Simulation summary

Ti3CO2(010) slab [Fddd] by r2SCAN -> work function 2.50 eV
WTc2Si(221) slab [Fm-3m] by r2SCAN -> surface energy 2.97 J/m2
Cu2ZnGeTeS3 [Cm] by r2SCAN -> formation energy -0.44 eV/atom
La2TcN3 [Immm], no spin by r2SCAN -> volume 15.5 Å³/atom
β-sodium monouranate [Pbca] by the RPA on the volume (on PBEsol's orbitals) -> volume by the RPA 14.55 Å³ per atom [experiment: Na2UO4 (Pccn): volume = 14.49 Å³/atom (diffraction)]
Ca2Pt2Ge [C2/c] by r2SCAN -> volume 21.0 Å³/atom
Ti8C3N4 [C2/m] by r2SCAN -> shear modulus 182 GPa, Young's modulus 441 GPa
Co3In2Ge2 [Immm] by r2SCAN -> volume 15.1 Å³/atom
Ti4Cr2Ge5 [Ibam] by PBEsol+DMFT at 600 K with a fixed double counting -> magnetic ions' share of the states at the poorer edge of the gap by DMFT, taken as 0 if there is no gap or a wide band sets it 0.00 %
Cs4Ni3F10 [Cmce] by r2SCAN+U -> shear modulus 18 GPa, Young's modulus 46 GPa
KMgBi [P4/nmm], compare: elements by PBEsol -> volume in PBEsol 33.01 Å³ per atom, formation energy in PBEsol -0.504 eV per atom
BaAu3Sb [Cmcm], (110) surface by r2SCAN -> surface energy 0.39 J/m2
CuAl2-type Ta2Ni [I4/mcm], (001) surface, no spin by r2SCAN -> surface energy 2.95 J/m2
Ti2V3C4 [C2/m] by r2SCAN -> density 5.33 g/cm³, energy above competing phases 43 meV/atom, cohesive energy 6.73 eV/atom, states at Fermi level 0.42 per eV per atom
Zr2Ir6B [Fm-3m] by r2SCAN -> formation energy -0.89 eV/atom
CuHg2AlS4(001) slab [I-4] by r2SCAN (remark: may be polar) -> surface energy 0.48 J/m2